Calculated properties

According to PBE, Cu$_{2}$Pt [No. 139] has a mean atomic volume of 13.2 Å3/atom.
According to PBEsol, PbBi2ZrO6 [R32] has a mean atomic volume of 16.3 Å3/atom.
At the PBEsol level, hafnium monocarbide [No. 160] shows a mean atomic volume of 15.5 Å3/atom.
When Mg2Pb (Fm-3m) at ambient pressure is measured, the volume is 26.62 Å³/atom (diffraction). At the SevenNet-0 (machine-learned potential) level, Mg2Pb [Fm-3m] (at 8 GPa) shows a mean atomic volume of 23.4 Å3/atom.
According to rigid-ion Morse (force field), SnTiBa$_{2}$O$_{6}$ [No. 123] (uniaxial strain ∥ [001]: +1%) has a mean atomic volume of 13.5 Å3/atom.
As measured, unstrained HfO2 (P21/c) has a volume of 11.53 Å³/atom (diffraction). According to PBE, monoclinic hafnia [No. 14] (uniaxial strain ∥ [010]: -1.5%) has a mean atomic volume of 11.6 Å3/atom.
At the PBEsol level, hafnium titanate [No. 115] shows a mean atomic volume of 10.2 Å3/atom.
According to MEAM (force field), CoCu3 [Cmmm] has a mean atomic volume of 11.8 Å3/atom.